Computed values

* AuCo4Lu (F-43m): mBEEF mean atomic volume 13.8 A^3/atom
* CuZnO2 (P4/mmm): rev-vdW-DF2 mean atomic volume 9.7 A^3/atom
* ordered BiOBr0.5I0.5 (P4mm): PET-OMat-S+D3(BJ) (machine-learned potential) mean atomic volume 22.6 A^3/atom
* La2Mg3Ba (P4/mmm), -1.5% uniaxial strain along [110]: OFR2 mean atomic volume 33.0 A^3/atom
* cubic AlP: SevenNet-0 (machine-learned potential) mean atomic volume 20.8 A^3/atom
* ordered Ga0.8Al0.2P0.8As0.2 (I-4m2): SCAN+rVV10 mean atomic volume 20.6 A^3/atom
* As4Se5 (P21/m), at 1.5 GPa: MACE-MPA-0+D3(BJ) (machine-learned potential) mean atomic volume 26.1 A^3/atom
* antiperovskite SnCa3O (Pm-3m), +2.25% biaxial strain in the (110) plane: PET-OMat-S+D3(BJ) (machine-learned potential) mean atomic volume 22.7 A^3/atom; vs measured: unstrained SnCa3O (Pm-3m): volume = 22.59 Å³/atom (diffraction)
* ordered In0.5Ga0.5As0.5P0.5 (P-4m2), +0.75% uniaxial strain along [001]: HSE06 hybrid DFT mean atomic volume 24.3 A^3/atom
* HgSiN2 (I-42d): GGA-PBEsol mean atomic volume 12.1 A^3/atom
* zinc-blende SiGe (F-43m): GFN1-xTB (tight binding) mean atomic volume 23.1 A^3/atom
* Cu2PdZr2 (I4/mmm): BEEF-vdW mean atomic volume 17.1 A^3/atom
* ordered BeZn0.5Hg0.5S2 (P-42m), -1% biaxial strain in the (001) plane: HSE06 hybrid DFT mean atomic volume 18.0 A^3/atom
* YCdRbBrCl5 (P1): GGA-PBEsol mean atomic volume 32.8 A^3/atom
* LuRb2CsI6 (R3): rev-vdW-DF2 mean atomic volume 51.4 A^3/atom
* AlCsSeS (Ama2), -0.5% uniaxial strain along [001]: r2SCAN50 mean atomic volume 35.8 A^3/atom